According to r2SCAN+rVV10, cubic Cr2GaTe4 (space group Fd-3m, cubic) has a logarithmic volume derivative of the magnetic moment of 0.40 and a bulk modulus B of 54.1 GPa.

According to r2SCAN+U, bilayer Ruddlesden–Popper La3Ni2O7 (space group Cmcm, orthorhombic) has a logarithmic volume derivative of the magnetic moment of 0.52 and a bulk modulus B of 154 GPa. When it is measured, the bulk modulus is 143.6 GPa (bilayer Ruddlesden-Popper (2222), single crystal, high-pressure single-crystal XRD).

At the DFT-r2SCAN level, tetragonal Co2Ga2Y (space group I4/mmm, tetragonal) shows a logarithmic volume derivative of the magnetic moment of 2.62 and a bulk modulus B of 97.3 GPa.

At the DFT-r2SCAN level, monoclinic CoIr2Rh (space group C2/m, monoclinic) shows a logarithmic volume derivative of the magnetic moment of 1.13 and a bulk modulus B of 299 GPa.

According to DFT-r2SCAN, La3Mg4Ge4 (space group Immm) has a logarithmic volume derivative of the magnetic moment of 0.81 and a bulk modulus B of 60.5 GPa.

According to DFT-r2SCAN, hexagonal Al3La3MnSi2 (space group P-62m, hexagonal) has a logarithmic volume derivative of the magnetic moment of 0.58 and a bulk modulus B of 70.5 GPa.

At the DFT-r2SCAN level, CoV3S6 (space group P6322) shows a logarithmic volume derivative of the magnetic moment of 5.79 and a bulk modulus B of 66.9 GPa.

At the DFT-r2SCAN level, Y2CoIn (space group P4/mmm) shows a logarithmic volume derivative of the magnetic moment of 0.64 and a bulk modulus B of 67.5 GPa.